First-principles data

Crystal; Space group; System; measured; Theory; Remark; Result
Sc2CI2; R-3m, #166; -; -; HSE06+D3; -; net magnetic moment 0.00 μB/atom
calcium titanium oxide (Ca2Ti3O8); C2/m, #12; -; -; DFT-r2SCAN; -; bulk modulus 141 GPa
intermetallic La2Pd2Al(11-1) surface; C2/c, #15; -; -; DFT-r2SCAN; -; work function 3.05 eV
Ti2V4O9; P-3c1; temperature: 300, grain: 50, mass of: Ti, mass: 150.0; -; Boltzmann equation in r2SCAN+U, with Ti's mass set to 150; without scattering by spins; "mean lattice thermal conductivity at 300 K by the Boltzmann equation in r2SCAN+U, with one element's mass changed 11.63 W/(m K); lattice thermal conductivity in its best direction at 300 K by the Boltzmann equation in r2SCAN+U, with one element's mass changed 11.69 W/(m K); lattice thermal conductivity in its worst direction at 300 K by the Boltzmann equation in r2SCAN+U, with one element's mass changed 11.50 W/(m K); ratio of the best direction's lattice thermal conductivity to the worst's at 300 K by the Boltzmann equation in r2SCAN+U, with one element's mass changed 1.02; mean lattice thermal conductivity with one isotope of each element at 300 K by the Boltzmann equation in r2SCAN+U, with one element's mass changed 11.85 W/(m K); lattice thermal conductivity along a at 300 K by the Boltzmann equation in r2SCAN+U, with one element's mass changed 11.69 W/(m K)"
Mg3HgTe4; I-42m; -; -; r2SCAN+rVV10; -; net magnetic moment 0.00 μB/atom
gamma-tellurium dioxide; -; -; -; r2SCAN with the gap of HSE06, with independent particles; -; "film's extinction coefficient k at 532 nm 0.00; film's refractive index n at 532 nm 2.20"
Sc2BiTe; P63/mmc; -; -; r2SCAN+rVV10; -; formation energy -1.12 eV/atom
In2Nb3Se4S2; P-6m2; (0001) surface; -; r2SCAN+rVV10; -; surface energy 0.14 J/m2
Ta7B4C4; Immm; -; -; DFT-r2SCAN; -; computed band gap 0.00 eV
LaNi2Si2; I4/mmm; -; -; DFT-r2SCAN; -; "density 6.38 g/cm³; energy above competing phases -8 meV/atom; cohesive energy 5.28 eV/atom; states at Fermi level 0.71 per eV per atom"
intermetallic Ta2Mo; P4/nmm, #129; -; -; DFT-r2SCAN; -; "density 14.80 g/cm³; energy above competing phases 73 meV/atom; cohesive energy 7.22 eV/atom; states at Fermi level 0.82 per eV per atom"
sodium gold germanide (NaAuGe); Imm2, #44; -; -; DFT-r2SCAN; -; formation energy -0.34 eV/atom
BaAu2GeSe4; I222, #23; -; -; DFT-r2SCAN; -; electronic permittivity 7.39
SnS2 (tin disulfide); Fd-3m, #227; -; -; phonons at Γ and the response to a field (r2SCAN); -; "static permittivity, as AMSET was given it 12.6; polar phonon's effective energy 33 meV"
barium magnesium oxide (BaMg2O3); C2/m, #12; temperature: 300; -; Boltzmann equation in r2SCAN; -; "mean lattice thermal conductivity in r2SCAN at 300 K 5.24 W/(m K); lattice thermal conductivity in its worst direction at 300 K by the Boltzmann equation in r2SCAN 3.63 W/(m K); ratio of the best direction's lattice thermal conductivity to the worst's at 300 K by the Boltzmann equation in r2SCAN 1.97; mean width of the phonons, as a share of their frequency, at 300 K by the Boltzmann equation in r2SCAN 2.35 %; share of the lattice thermal conductivity that is tunnelling between modes at 300 K by the Boltzmann equation in r2SCAN 7.94 %"
Li2W2O7; P-1; -; -; DFT-HSE06; -; formation energy -2.22 eV/atom
HfW; Pm-3m; -; -; DFT-r2SCAN; -; bulk modulus 184 GPa
Cu3AsSe3S; Cm, #8; -; -; DFT-HSE06; -; computed band gap 0.52 eV
ZrSiO4; I41/amd; -; thermal conductivity = 0.0401 W/(cm K) (zircon, single crystal, in the basal plane, 318.7 K, natural crystal with some impurity), thermal conductivity = 4.05 W/(m K) (zircon, single crystal, along c, 311 K, natural mineral, high vacuum apparatus); DFT-r2SCAN; -; "lattice thermal conductivity along a at 300 K by the Boltzmann equation in r2SCAN 20.20 W/(m K); lattice thermal conductivity along b at 300 K by the Boltzmann equation in r2SCAN 20.20 W/(m K); lattice thermal conductivity along c at 300 K by the Boltzmann equation in r2SCAN 24.16 W/(m K); free path beyond which half of the heat is carried at 300 K by the Boltzmann equation in r2SCAN 54.7 nm; mean lattice thermal conductivity with one isotope of each element at 300 K by the Boltzmann equation in r2SCAN 21.94 W/(m K); share of the heat-carrying phonons' scattering that is by four-phonon collisions at 300 K by the Boltzmann equation in r2SCAN 3.7 %"
GeTe2 (germanium ditelluride); P-3m1, #164; -; -; optB86b-vdW; -; "lowest optical vibration at Γ 107 cm⁻¹; highest vibration at Γ, without the longitudinal shift 157 cm⁻¹"
magnesium cadmium zinc sulfide (MgCdZn2S4); I-4, #82; carriers: electrons; -; a model fitted to full electron-phonon transport (PBEsol, on bands fitted to HSE06's); -; peak power factor with electrons 3.8 μW/(cm K²)
intermetallic Ba2NiGa; R3m, #160; -; -; r2SCAN+rVV10; -; "density 4.77 g/cm³; energy above competing phases 44 meV/atom; cohesive energy 3.34 eV/atom; states at Fermi level 0.86 per eV per atom"
CePtGa4; Cmcm; -; -; DFT-r2SCAN; -; computed band gap 0.00 eV
LiSrSbS3; P21/c, #14; -; volume = 24.18 Å³/atom (296 K, diffraction); DFT-r2SCAN; -; volume 24.7 Å³/atom
titanium tungsten carbide (Ti2W2C3); R-3m, #166; -; -; DFT-r2SCAN; -; formation energy -0.64 eV/atom
Mg3ZnGa3; C2/m; -; -; r2SCAN, with independent particles; -; "film's extinction coefficient k at 365 nm 4.00; film's refractive index n at 365 nm 1.34"
CdAl4Sb4S; R3m, #160; -; -; DFT-r2SCAN; -; volume 28.7 Å³/atom
Ra4Hf3TiO12; P4/mmm; -; -; DFT-HSE06; -; computed band gap 3.27 eV
lanthanum rhodium phosphide (LaRh3P); P4mm, #99; temperature: 300; -; self-consistent phonons (a learned potential corrected by r2SCAN, on DFT's structure as the potential relaxed it when warm); -; "lowest static frequency in the superlattice at 300 K by SCPH in a potential corrected to r2SCAN 42 cm⁻¹; static frequency of the softest mode that doubles the cell at 300 K by SCPH in a potential corrected to r2SCAN 54 cm⁻¹; static frequency of the lowest optical mode at Γ at 300 K by SCPH in a potential corrected to r2SCAN 97 cm⁻¹; anharmonicity σ, with zero-point motion, at 300 K by SCPH in a potential corrected to r2SCAN 0.20; volume at 300 K by SCPH in a potential corrected to r2SCAN 17.49 Å³ per atom; vibrational free energy at 300 K by SCPH in a potential corrected to r2SCAN -23.5 meV per atom"
intermetallic Ti4Ir3(01-3) surface; P-1, #2; -; -; DFT-r2SCAN; -; surface energy 1.97 J/m2
chalcopyrite MgSnAs2; -; -; -; HSE06+D3; -; "computed least direct gap 1.47 eV; density 4.60 g/cm³; energy above competing phases 19 meV/atom"
platinum telluride (PtTe5); P-3m1, #164; (01-14) surface; -; DFT-r2SCAN; perhaps lowered by a distortion; surface energy 0.21 J/m2